DFT results

formula & space group & case & method & remark & result & experimental value \\
\hline
CaIrGaSi & R3m & - & PBEsol & - & K0 92 GPa & - \\
Ta6O & C2/m & - & rVV10 & - & DOS near EF (about ±0.2 eV) 0.527 states/eV per atom & - \\
BaZrF6 & Fm-3m & - & PBEsol & - & VRH shear modulus G 14.91 GPa; aggregate Young's modulus Y (VRH) 40.15 GPa; elastic constant C11 112.4 GPa; elastic constant C12 9.31 GPa; elastic constant C44 4.22 GPa & - \\
ZrV2S2Se4 & C2 & - & rVV10 & - & ⟨d⟩ from the V site to its 6 NNs 2.509 Å & - \\
AgIr2Cu & P4/mmm & lattice parameters set to RuIr2Cu values & PBEsol & - & DOS near EF (about ±0.2 eV) 1.486 states/eV per atom; average electron speed at the Fermi level 3.154 10⁵ m/s; directionally averaged bare plasma frequency 6.983 eV; Drude plasma frequency for light polarized in the basal plane 7.532 eV; unscreened plasma frequency along c 5.728 eV; direction-averaged ρλ 4.793 10⁻¹⁶ Ω m² & - \\
ordered Sc0.25Al0.75N & Amm2 & - & DD-r²SCANH & - & theoretical smallest direct gap 4.996 eV & - \\
rock-salt SnSe & Fm-3m & - & PBEsol & - & average volume per atom 26.3 A^3/atom & volume 27.27 Å³/atom (diffraction) \\
Tl2AsBi & I-42d & - & PET-OMAD-S (machine-learned potential) & metallic, and in good metals electrons carry most of the heat; the lattice part leaves out scattering by electrons, so may be too high & frequency of the lowest Γ-point optical mode (negative values denote imaginary frequencies) 14.08 cm-1; orientation-averaged phonon thermal conductivity at 300 K 0.456 W m-1 K-1; phonon thermal conductivity κph in the plane normal to c at 300 K 0.485 W m-1 K-1; κph ∥ c at 300 K 0.397 W m-1 K-1; average lattice thermal conductivity of the isotopically pure crystal at 300 K 0.456 W m-1 K-1 & - \\
CsNbCl6 & R-3m & - & HSE06 & - & theoretical VBM–CBM gap 3.34 eV & - \\
Pb4Se2STe & Cm & - & vdW-DF3-opt2 & - & theoretical VBM–CBM gap 0.49 eV & - \\
Cu2IrAg & Pmmm & - & vdW-DF3-opt2 & - & average volume per atom 13.7 A^3/atom & - \\
La4NiPt3Si4 & C2 & - & r2SCAN & - & average bond length from Ni to its 3 closest atoms 2.323 Å; average bond length from Pt to its 3 closest atoms 2.469 Å & - \\
W2OF8 & C2/m & (001)-plane biaxial strain: +1.2% & HSE06 & - & theoretical smallest direct gap 1.181 eV & - \\
WH & P63/mmc & (0001) in-plane biaxial strain of -4.5%, no out-of-plane cell relaxation & r2SCAN & - & DOS near EF (about ±0.2 eV) 0.319 states/eV per atom; average electron speed at the Fermi level 5.357 10⁵ m/s; strain-induced change in total energy 91.75 meV atom⁻¹; ⟨σ∥⟩ (tension positive) -41.58 GPa & - \\
Al4P2AsSb & R3m & (0001)-plane biaxial strain: +3% & PBEsol & - & strain-induced change in total energy 18.88 meV atom⁻¹; ⟨σ∥⟩ (tension positive) 4.197 GPa & - \\
AuBiTe2 & R-3m & on the lattice of InBiTe2 & rev-vdW-DF2 & - & frequency of the lowest Γ-point optical mode (negative values denote imaginary frequencies) -38.32 cm-1 & - \\
LiSr2NS & P4/mmm & - & LDA & without LO-TO splitting & highest-frequency Γ mode without LO–TO splitting 642 cm-1 & - \\
ordered Ge0.375Si0.625 & I-42m & - & PBEsol & - & formation energy per atom 0.01 eV/atom & - \\
TaMoPd2 & Cmmm & - & PBEsol & - & frequency of the lowest Γ-point optical mode (negative values denote imaginary frequencies) 71.81 cm-1; λe-ph 0.402; electronic mean free path at T = 300 K 6.734 nm & - \\
FeAsSiO & P4mm & - & r2SCAN & not the ground state; doubtful: two programs disagree under PBEsol & largest local spin magnetic moment μ_spin 3.523 Bohr magnetons & - \\
Sc4CuRuAg4 & Cmmm & - & PBEsol & - & transverse sound velocity vt of the polycrystalline aggregate 2.275 km/s; Debye temperature derived from elastic moduli 294.3 K & - \\
KNaLiAsS4 & I-4 & - & LDA & - & hole eff. mass (directional harmonic avg.) 1.528 m_0; VRH shear modulus G 13.28 GPa; aggregate Young's modulus Y (VRH) 34.84 GPa; maximum phonon frequency at Γ (simulation cell) 418.5 cm-1; mixing energy relative to KNa2AsS4 and KLi2AsS4 in the I-42m structure -12.37 meV atom⁻¹; Hill-averaged Poisson ratio 0.311 & - \\
RbK2Ag3Sb2 & R-3m & - & r2SCAN & - & frequency of the lowest Γ-point optical mode (negative values denote imaginary frequencies) 50.94 cm-1; orientationally averaged electronic relative permittivity εr,∞ 7.538; n∞ (orientational average) 2.745 & - \\
ordered Ge0.25Si0.75 & P-6m2 & - & r2SCAN & without LO-TO splitting & highest-frequency Γ mode without LO–TO splitting 501 cm-1 & Ge0.25Si0.75 (diamond-type random alloy, Fd-3m): highest zone-centre phonon 502 cm⁻¹ (film, 300 K, Raman scattering) \\
Rb3Ag3Sb2 & R-3m & - & PBEsol+D3 & doubtful & CBM effective mass 0.33 m_0 & - \\
ZrSn2S4Se2 & P3m1 & -3% uniaxial strain along [11-20] & optB88-vdW & - & average volume per atom 24.2 A^3/atom & - \\
ZrNbSb & I4/mmm & - & PBEsol & - & frequency of the lowest Γ-point optical mode (negative values denote imaginary frequencies) 88.78 cm-1 & - \\
Al3PAs2 & Imm2 & pressure: 4 GPa & r2SCAN & - & frequency of the lowest Γ-point optical mode (negative values denote imaginary frequencies) 98.87 cm-1; orientation-averaged phonon thermal conductivity at 300 K 60.25 W m-1 K-1; average lattice thermal conductivity of the isotopically pure crystal at 300 K 60.25 W m-1 K-1 & - \\
PbSnS2 & R3m & - & PBEsol & without LO-TO splitting & highest-frequency Γ mode without LO–TO splitting 233 cm-1 & - \\
PtZn2 & P-3m1 & - & r2SCAN & - & DOS near EF (about ±0.2 eV) 0.369 states/eV per atom; average electron speed at the Fermi level 8.685 10⁵ m/s & - \\
ScV3O6 & R3 & - & PBEsol+SOC & - & magnetic moment 0.60 Bohr magnetons per atom & - \\
Y2InC & R-3m & - & r2SCAN & - & mass per unit volume 5.522 g/cm^3; average nearest-neighbor distance 2.717 Å; lattice constant a 3.613 Å; c-axis length 24.31 Å; ⟨d⟩ from the C site to its 6 NNs 2.485 Å & - \\